Crystal	Symmetry	Theory	Result	measured
Sr2CaWO6	P21/c	PBE	formation energy -2.81 eV atom⁻¹	-
Ni2TiSn	Fm-3m, #225	HSE06	average volume per atom 13.9 A^3/atom	volume 14.11 Å³/atom (diffraction)